Compound  Symmetry  Functional  Result  observed
2H-CuO2Y  -  HSE06  computed smallest direct band-gap energy Eg,dir 4.06 eV  -
BaGeF6 (barium fluorogermanate)  R-3m  HSE06  computed smallest direct band-gap energy Eg,dir 8.56 eV  -
CaLi2O4Ti  I-42m  HSE06  computed smallest direct band-gap energy Eg,dir 6.25 eV  -
monoclinic Cu2S3Si  -  HSE06  computed smallest direct band-gap energy Eg,dir 2.48 eV  band gap = 2.56 eV (powder)
Ag3TaS4  P-43n  r2SCAN  computed smallest direct band-gap energy Eg,dir 1.00 eV; computed band gap including spin-orbit coupling 0.98 eV  -
AgSbO3 (silver metaantimonate)  Pnn2  r²SCANh  computed smallest direct band-gap energy Eg,dir 2.03 eV; calculated density 6.74 g/cc; energy relative to competing phases 48 meV per atom  AgSbO3 (Fd-3m): optical gap = 2.3 eV (at room temperature, by spectroscopic ellipsometry, on a polished pressed pellet)
chalcopyrite cadmium tin diphosphide  I-42d  HSE06  computed smallest direct band-gap energy Eg,dir 1.14 eV; computed band gap including spin-orbit coupling 1.13 eV  band gap = 1.17 eV (chalcopyrite), band gap = 1.16 eV (chalcopyrite)
tetragonal barium dioxide  I4/mmm  HSE06  computed smallest direct band-gap energy Eg,dir 3.82 eV  -
BaLi2S4Si  I-42m  r²SCAN0  computed smallest direct band-gap energy Eg,dir 4.65 eV; calculated density 2.92 g/cc; energy relative to competing phases -10 meV per atom  -
Hg2Te3Zn  Cc  HSE06  computed smallest direct band-gap energy Eg,dir 0.66 eV; computed band gap including spin-orbit coupling 0.36 eV  -
ZnAlON  Pmc21  HSE06  computed smallest direct band-gap energy Eg,dir 3.87 eV  -
InLu3N4  P2/c  HSE06  computed smallest direct band-gap energy Eg,dir 2.22 eV; computed band gap including spin-orbit coupling 2.18 eV  -
CdCuMo3Na3O12  Ia-3  HSE06  computed smallest direct band-gap energy Eg,dir 2.37 eV; computed band gap including spin-orbit coupling 2.34 eV  -
AlBaLaO5Sr  Ima2  HSE06  computed smallest direct band-gap energy Eg,dir 5.57 eV; calculated density 5.81 g/cc; energy relative to competing phases -8 meV per atom  -
BrSbSi3  P3m1  HSE06  computed smallest direct band-gap energy Eg,dir 1.90 eV  -
In6RuSi2O8  Fm-3m  HSE06  computed smallest direct band-gap energy Eg,dir 1.37 eV; computed band gap including spin-orbit coupling 1.01 eV  -
BiISe2Sr4  I4/mmm  HSEsol  computed smallest direct band-gap energy Eg,dir 1.51 eV; calculated density 5.13 g/cc; energy relative to competing phases 78 meV per atom  -
cubic bismuth pyrostannate  -  HSE06  computed smallest direct band-gap energy Eg,dir 4.22 eV; computed band gap including spin-orbit coupling 3.37 eV; calculated density 8.56 g/cc; energy relative to competing phases 30 meV per atom  Bi2Sn2O7 (phase not stated): optical gap = 2.79 eV (powder, direct-transition Tauc plot, UV-vis diffuse reflectance)
Ca5O13V3  P6_3/m  r²SCAN+U  computed smallest direct band-gap energy Eg,dir 1.91 eV  -
beta-NaFeO2-type cadmium germanium nitride  -  HSE06  computed smallest direct band-gap energy Eg,dir 2.28 eV; computed band gap including spin-orbit coupling 2.28 eV  -
orthorhombic magnesium germanium nitride  Pna2_1  HSE06  computed smallest direct band-gap energy Eg,dir 4.18 eV  MgGeN2 (Pna21): band gap = 4.28 eV (film, optical transmittance)
BaO3Re  P6_3/mmc  HSE06  computed smallest direct band-gap energy Eg,dir 2.50 eV; computed band gap including spin-orbit coupling 2.17 eV  -
AgHfScSe4  P4_122  HSE06  computed smallest direct band-gap energy Eg,dir 1.31 eV; computed band gap including spin-orbit coupling 1.18 eV; calculated density 6.07 g/cc; energy relative to competing phases -8 meV per atom  -
ordered Hg0.8Cd0.2Te  P3m1  HSE06  computed smallest direct band-gap energy Eg,dir 0.18 eV  Hg0.8Cd0.2Te (alloy, F-43m): band gap = 0.15 eV (295 K, standard empirical value)
LiC32O4N2H33  P1  r²SCAN+D4  computed smallest direct band-gap energy Eg,dir 1.94 eV  -
Ca2O6PtTi  P2_1/c  HSE06  computed smallest direct band-gap energy Eg,dir 2.74 eV; computed band gap including spin-orbit coupling 2.61 eV  -
AlInO3  Pnma  HSE06  computed smallest direct band-gap energy Eg,dir 4.40 eV; computed band gap including spin-orbit coupling 4.40 eV; calculated density 5.32 g/cc; energy relative to competing phases 9 meV per atom  -
CdMgSeTe  R3m  HSE06  computed smallest direct band-gap energy Eg,dir 1.83 eV  -
GaPSZn  Pmn2_1  HSE06  computed smallest direct band-gap energy Eg,dir 2.85 eV; computed band gap including spin-orbit coupling 2.84 eV  -
P2S8Zn3  P-4n2  HSE06  computed smallest direct band-gap energy Eg,dir 3.46 eV  band gap = 3.12 eV (optical)
AlAsO6Sr2  Fm-3m  HSE06  computed smallest direct band-gap energy Eg,dir 3.26 eV; computed band gap including spin-orbit coupling 3.26 eV  -
GaTe (gallium(II) telluride)  R-3m  HSE06  computed smallest direct band-gap energy Eg,dir 1.24 eV  GaTe (P63/mmc): smallest direct gap = 1.45 eV (film, optical transmission)